First-principles data

formula, symmetry, case, measured, method, remark, result
Cs2AgBiCl6 double perovskite, Fm-3m, -, -, LDA, -, calculated smallest direct gap 2.650 eV
TaAs2, C2/m, -, -, revPBE0, doubtful, calculated smallest direct gap 0.899 eV
cubic strontium chloride, -, (001)-plane biaxial strain: -1.5%, unstrained SrCl2 (Fm-3m): band gap 7.5 eV, GW (G₀W₀@PBE), -, calculated smallest direct gap 7.956 eV
Al3AsSb2, Pmm2, constrained to the Ga3AsSb2 lattice, -, mBJ, -, calculated smallest direct gap 1.314 eV
wurtzite MgTe, P63mc, +4.5% shear strain between [11-20] and [1-100], "unstrained MgTe (β, wurtzite, P63mc): band gap 3.49 eV (direct)", r²SCAN, -, calculated smallest direct gap 3.055 eV
ordered Mg0.5Zn0.5O, I4_1/amd, -2.4% axial strain along [001] at fixed cross-section, "Mg0.5Zn0.5O (alloy, P63mc): band gap 4.5 eV (film)", HSE06, -, calculated smallest direct gap 5.125 eV
ordered CdS0.25Se0.25Te0.5, P3m1, -, -, HSE12, -, calculated smallest direct gap 1.260 eV; hole mass (harmonic mean over directions) 0.311 m_e
ThOsH6, R-3m, pressurized to 6 GPa, -, PBEsol0, -, calculated smallest direct gap 4.406 eV
TaNiGa, F-43m, (001)-plane biaxial strain: -1%, -, TPSS, doubtful: the gap is so narrow that the bands may be crossed or inverted, calculated smallest direct gap 0.108 eV
ordered Cd0.125Zn0.875S0.625Se0.375, P3m1, -, -, HSE06, -, calculated smallest direct gap 2.416 eV
KRbMgZn2Se4, Cm, -, -, optB88-vdW, -, calculated smallest direct gap 1.916 eV
NaLi2ScP2, P-3m1, -, -, PBEsol+SOC, -, calculated smallest direct gap 0.973 eV
Cs2CaMgF6, Fm-3m, -, -, PBEsol, -, calculated smallest direct gap 7.306 eV
BeAu2I3Br, Cm, -, -, PBE0, -, calculated smallest direct gap 2.922 eV
Ba2PtH4, I4/mmm, constrained to the Sr2PtH4 lattice, -, B3PW91, -, calculated smallest direct gap 3.067 eV
ordered In0.25Al0.75N, Pm, (010)-plane biaxial strain: +2%, -, HSE06, -, calculated smallest direct gap 3.025 eV